Computed values

- Sn₅Ge₅Si₆ (Cm, #8), Sb substituting for Ge (Sb_Ge) (site 2 of 5), doped with 10% antimony: DFT-PBEsol calculated energy gap between occupied and unoccupied states 0.000 eV
- Sr₃Pd₃GaSn₂ (Amm2, #38): DFT-PBEsol (remark: doubtful) N(E) within ~0.4 eV of EF 0.467 states/eV per atom, energy relative to the composition-weighted average of SrPdGa and SrPdSn in their P-62m forms 4.362 meV/atom
- Ti₅NbC₃N₃ (P3m1, #156), P substituting for N (P_N) (site 3 of 3), 1 in every 12 substituted: DFT-HSE06 N(E) within ~0.4 eV of EF 0.276 states/eV per atom
- Y₃RuGa₃Ge₂ (P-62m, #189): MS-PBEl N(E) within ~0.2 eV of EF 0.343 states/eV per atom
- Fe₅B₂Si (I4/mcm, #140), C substituting for B (C_B), 1 in every 8 substituted: PBEsol+DMFT largest persistent d-electron local moment in the paramagnet 1.217 μB, instantaneous d-shell moment (maximum over sites) 2.060 μB
- Ag₆Al (R-3, #148), (0001) facet, 4.7 Å thick film: DFT-HSE06 (remark: doubtful: it includes the strain energy of another functional's geometry) surface energy 0.78 J m-2
- CaFeSbO₅ (C2/c, #15), neutral Ca vacancy (V_Ca), periodic cell with 32 atoms: DFT-HSE06 calculated largest energy gap near the Fermi level 1.531 eV, calculated energy gap between occupied and unoccupied states 0.000 eV, net magnetic moment of the simulation cell (spin only) 0.000 μB, maximum local spin moment 4.118 μB
- BaSrCaRuO₆ (F-43m, #216): OFR2 (remark: not the ground state) net magnetization 0.20 Bohr magnetons per atom
- Ti₄Si₂CN (P-3m1, #164), neutral N-on-C antisite (N_C), 32-atom cell, chemical potentials of the pure elements: DFT-PBEsol E_f -2.11 eV
- MnFeCo₂Ni₄ (P4mm, #99), neutral Fe-on-Mn antisite (Fe_Mn), 32-atom cell, chemical potentials of the pure elements: DFT-r2SCAN E_f 0.11 eV
- HfGeSe (P4/nmm, #129), (100) facet, 3.7 Å thick film: DFT-HSE06 (remark: doubtful: the k-mesh, or the interpolation on it, may be too coarse) workfunction 4.38 eV
- VCr₂Mn₃ (P4/mmm, #123): DFT-r2SCAN (remark: doubtful: a missing or small moment may come from starting with too little spin, or none) N(E) within ~0.4 eV of EF 1.194 states/eV per atom
- BaZrIr (P4/nmm, #129), neutral Ir-on-Zr antisite (Ir_Zr), periodic cell with 24 atoms: DFT-HSE06 N(E) within ~0.4 eV of EF 0.688 states/eV per atom
- Ag₄Al₃ (R3m, #160), neutral Ag self-interstitial (Agᵢ), Al-rich limit, 28-atom supercell: r²SCAN-L (remark: doubtful: it includes the strain energy of another functional's geometry) E_f 3.71 eV
- Cs₂NiPo₂ (Immm, #71): HSE12 calculated Eg 1.45 eV
- ThCuAsO (P4/nmm, #129), (100) facet, 7.9 Å thick film: DFT-r2SCAN EA 2.98 eV
- Nb₂Ge (I4/mcm, #140): rev-vdW-DF2 N(E) within ~0.4 eV of EF 0.728 states/eV per atom
- La5Ge2Te (Fmmm), neutral Ge vacancy, 32-atom cell: DFT-PBEsol mean outward displacement of first-shell atoms from the defect site -0.005 Å, maximum displacement of a host atom from its unrelaxed position 0.100 Å
- double perovskite La₂FeCoO₆ (R-3, #148), (11-20) facet, 10.9 Å thick film: HSE12 calculated Eg 3.13 eV
- Sn₆Se₅ (C2/m, #12): MS0 N(E) within ~0.4 eV of EF 0.327 states/eV per atom
- Sc₅Pd₄Al (P4/mmm, #123), (101) facet, 9.7 Å thick film: WC (remark: doubtful: it includes the strain energy of another functional's geometry) surface energy 1.84 J m-2
- KLiS (P4/nmm, #129), (100) facet, 4.3 Å thick film: DFT-PBEsol IP 3.08 eV
- Cs3ReO4 (Imm2), As substituting for O (5-fold site), 25% As: DFT-PBEsol net magnetic moment of the simulation cell (spin only) 1 μB
- RuIr₆Ga (P4/mmm, #123), Ge substituting for Ga (Ge_Ga), 1 in every 4 substituted: DFT-r2SCAN N(E) within ~0.4 eV of EF 0.641 states/eV per atom
- Mn₂Ag₂AlS₆, (010)-oriented film, film thickness ~10 Å, plane indexed on the ordered lattice, Se replacing the outermost S atoms: DFT-PBEsol EA 5.33 eV
- MgHg₄Te₅ (Cm, #8), In substituting for Hg (In_Hg) (site 3 of 4), 1 in every 12 substituted: AM05 (remark: doubtful: it includes the strain energy of another functional's geometry) energy of substitution -0.01 eV
- SnNi₂S₃ (P-3m1, #164): DFT-r2SCAN (remark: doubtful) net magnetization 0.15 Bohr magnetons per atom
- MgGa5 (C2/m), (110) surface, 3.7 Å film: BEEF-vdW calculated Eg 0.00 eV
- Nb8Pd, (001) film, about 14 Å thick ({110} on the underlying cubic axes), with Ta for the outermost Nb: DFT-HSE06 calculated Eg 0.00 eV
- PrFe2Si2 (I4/mmm): PET-OMat-S (machine-learned potential) cell volume per atom 15.9 Å3/atom [expt.: volume = 16.21 Å³/atom (diffraction)]
- VAu₃ (P6₃/mmc, #194), (0001) facet, 9.2 Å thick film: DFT-r2SCAN (remark: not the ground state) mean nearest-neighbour distance 2.842 Å, vertical distance between the film's topmost and bottommost nuclei 7.211 Å, minimum distance between any two atoms 2.805 Å
- RuGeSi (P4/nmm, #129): DFT-PBEsol bulk modulus B0 166 GPa